First-principles data

Q: What does r2SCAN give for rhombohedral ordered Mg₀.₅Cd₀.₅O (R3m, No. 160) (+2.4% biaxial strain in the (0001) plane) (remark: without LO-TO splitting)?
A: The highest-frequency Γ mode without LO–TO splitting is 557 cm⁻¹.

Q: What does r2SCAN give for Hf3ScTa4Ga4 (I4mm)?
A: The E_f is -0.40 eV per atom.

Q: What does rev-vdW-DF2 give for trigonal AuSbAs (P3m1, No. 156)?
A: The elastic stiffness constant C33 is 106.6 GPa, the elastic stiffness constant C44 is 58.56 GPa, the ν (Hill average) is 0.333, the longitudinal sound speed in the polycrystalline material is 3.587 km/s, the shear sound speed (polycrystalline) is 1.794 km/s and the θD from the mean sound velocity is 211.1 K.

Q: What does r2SCAN give for LaSF (P4/nmm) (remark: without LO-TO splitting)?
A: The highest-frequency Γ mode without LO–TO splitting is 340 cm⁻¹.

Task: estimate the PBEsol+D3(BJ) result for monoclinic AlGa₂In₂As₂Sb₃ (Cm, No. 8) (remark: doubtful: it includes the strain energy of another functional's geometry).
Answer: E_f -0.09 eV per atom

Q: What does vdW-DF-cx give for HgIn2SeTe3 (P1)?
A: The CBM effective mass is 0.06 m_0.

Q: What does BLYP give for W4Ni3 (P6/mmm) (remark: doubtful: it includes the strain energy of another functional's geometry)?
A: The E_f is 0.12 eV per atom.

Task: estimate the BEEF-vdW result for trigonal Ti₂HfSe₆ (P3̄1m, No. 162).
Answer: E_f -1.16 eV per atom

Task: estimate the PBEsol result for orthorhombic MoTi₂Si₆ (C222, No. 21).
Answer: electron-phonon interaction constant lambda 0.203 and mean free path of electrons at 300 K 15.23 nm

Task: estimate the MS2 result for orthorhombic VMg₂CaO₄ (Cmmm, No. 65) (remark: not the ground state; doubtful: it includes the strain energy of another functional's geometry).
Answer: E_f -2.67 eV per atom

Task: estimate the PBEsol result for rhombohedral Rh₅Mg (R32, No. 155).
Answer: lowest zone-center optical phonon frequency (negative if imaginary) 112.5 cm⁻¹

Task: estimate the r2SCAN result for orthorhombic Ca₂MgS₃ (Immm, No. 71).
Answer: E_f -2.16 eV per atom

Q: What does LDA give for 1T-SnSe2 (P-3m1) (+0.75% uniaxial strain along [1-100])?
A: The atomic volume is 25.0 A^3/atom.
Measurements on unstrained SnSe2 (P-3m1) find a volume of 25.73 Å³/atom (diffraction).

Task: estimate the r2SCAN result for cubic InTi₃N (Pm3̄m, No. 221).
Answer: atomic volume 14.6 A^3/atom

Q: What does PET-OMAD-S (machine-learned potential) give for cubic W₂VTi (F4̄3m, No. 216) (remark: without LO-TO splitting)?
A: The highest-frequency Γ mode without LO–TO splitting is 281 cm⁻¹.

Q: What does HSE06+BSE give for 2H-ZnS (+3% shear strain between [0001] and [11-20])?
A: The RI at 589 nm (incl. excitons) is 2.587.
When unstrained ZnS (phase not stated) is measured, the refractive index is 2.356 (Ag-activated).

Task: estimate the LDA result for ilmenite-type PbCaO₃.
Answer: elastic stiffness constant C33 156.2 GPa, elastic stiffness constant C44 53.12 GPa, ν (Hill average) 0.313, longitudinal sound speed in the polycrystalline material 5.207 km/s, shear sound speed (polycrystalline) 2.719 km/s and θD from the mean sound velocity 377.8 K

Q: What does PBEsol give for tetragonal ordered Si₀.₂₅Ge₀.₇₅O₂ (P4̄, No. 81) (+2.4% biaxial strain in the (001) plane, other dimensions held)?
A: The strain-induced change in total energy is 2.965 meV/atom and the average in-plane stress (σxx + σyy)/2 (tensile > 0) is 1.228 GPa.

Q: What does SG4 give for half-Heusler ZrNiGe (F-43m) (+3% biaxial strain in the (001) plane, other dimensions held)?
A: The strain-induced change in total energy is 30.20 meV/atom and the average in-plane stress (σxx + σyy)/2 (tensile > 0) is 9.291 GPa.

Q: What does WC give for Hf2CuIn (P4/mmm)?
A: The theoretical band gap is 0.00 eV.

Task: estimate the vdW-DF3-opt1 result for hexagonal CdCsP (P6₃/mmc, No. 194).
Answer: E_f -0.39 eV per atom

Q: What does r2SCAN give for IrNi2Ge4 (R-3m) (remark: without LO-TO splitting)?
A: The highest-frequency Γ mode without LO–TO splitting is 248 cm⁻¹.

Task: estimate the HSE06 result for triclinic FeInF₆ (P1̄, No. 2) (-0.5% uniaxial strain along [11-20]).
Answer: cell parameter along the c axis 5.605 angstrom, D_calc 3.967 g/cm^3, mean nearest-neighbor separation 1.950 angstrom, shortest F nearest-neighbour distance 1.932 angstrom and longest F bond length in the first coordination shell 2.076 angstrom

Task: estimate the SevenNet-0 (machine-learned potential) result for orthorhombic AuNb (Pmma, No. 51).
Answer: lowest zone-center optical phonon frequency (negative if imaginary) 44.97 cm⁻¹